Computed values

Crystal  Space group  Case  Theory  Result  experiment
HfTa2VC3  R3m  -  PBEsol  formation energy -0.64 eV atom⁻¹  -
dimagnesium silicate  P3̄m1, no. 164  under biaxial strain of -1.6% in the (0001) plane  HSE06  calculated smallest valence-to-conduction band gap at the same k-point 6.827 eV; directionally averaged hole effective mass (harmonic mean) 3.537 m0; E(ε) − E(0) 4.539 meV per atom; average in-plane stress (tensile positive) -4.194 GPa  unstrained Mg2SiO4 (forsterite, olivine, Pnma): band gap = 8.8 eV (approximate)
Ca₆SiGeO₂  P4/mmm, no. 123  -  HISS  B_0 66 GPa  -
RuNi2Pt2Pd  P4/mmm  -1% biaxial strain in the (001) plane  SCAN+rVV10  net magnetic moment μ 0.35 μB per atom  -
CaCuP  Amm2, no. 38  -  HSE06  calculated band gap E_g 0.00 eV  CaCuP (hexagonal, planar Cu-P sheets, P63/mmc): optical gap = 2.5 eV (film, optical transmission and reflection)
Cs₂CuIrCl₆  Fm3̄m, no. 225  -  r²SCAN  formation energy -1.30 eV atom⁻¹  -
ZrGeSiN4  Imma  +1% biaxial strain in the (001) plane  HSE06  calculated band gap E_g 1.59 eV  -
Ga₂Al₃B₃As₈  P6̄m2, no. 187  -  MACE-MPA-0+D3(BJ) (machine-learned potential)  formation energy 0.41 eV atom⁻¹  -